C4H11NO2S (Pmn21): theory against experiment

### Volume
| source | value | notes |
|---|---|---|
| rVV10 | 8.498 Å³/atom | calculated |
| HSE06+D3 | 8.509 Å³/atom | calculated |
| SevenNet-0+D3(BJ) (machine-learned potential) | 8.306 Å³/atom | calculated |
| r2SCAN+D3(BJ)-ATM | 8.562 Å³/atom | calculated |
| r2SCAN+D3(BJ) | 8.447 Å³/atom | calculated |
| r2SCAN+rVV10 | 8.34 Å³/atom | calculated |
| lab | 8.89 Å³/atom | 100 K, diffraction |